{"formula": "tetragonal Bi2YO4Cl", "sg": "P4/mmm, no. 123", "case": "+1.5% uniaxial strain along [001]", "xc": "revTPSS", "volume [Å³ per atom]": 17, "experimental value": "unstrained Bi2YO4Cl (P4/mmm): volume = 16.46 Å³/atom (diffraction)"}
{"formula": "Ca2BiTaO6", "sg": "Pmm2", "xc": "rev-vdW-DF2", "formation enthalpy [eV atom⁻¹]": -2.6}
{"formula": "In2GaAlO6", "sg": "R3", "xc": "DFT (PBE)", "computed band gap Eg [eV]": 2.1}
{"formula": "orthorhombic Pt4YLaSi4", "sg": "Cmmm, no. 65", "case": "+1% uniaxial strain along [100], other dimensions held", "xc": "r2SCAN meta-GGA", "density of states within about 0.2 eV of the Fermi energy [states/eV per atom]": 0.335, "E_strain [meV atom⁻¹]": 0.860, "stress along the uniaxial loading direction (positive for tension) [GPa]": 1.736}